When Ga2PAs (P-4m2) is calculated with PET-OMAD-S (machine-learned potential), the G_VRH is 40.48 GPa, the E_Hill is 102.0 GPa, the stiffness matrix element C11 is 132.6 GPa, the stiffness matrix element C12 is 27.54 GPa, the stiffness matrix element C13 is 52.71 GPa and the stiffness matrix element C33 is 105.6 GPa.

When antifluorite Rb₂Se is calculated with CHGNet 0.3.0 (machine-learned potential), the average volume per atom is 44.4 Å³/atom. As measured, it has a volume of 42.97 Å³/atom (diffraction).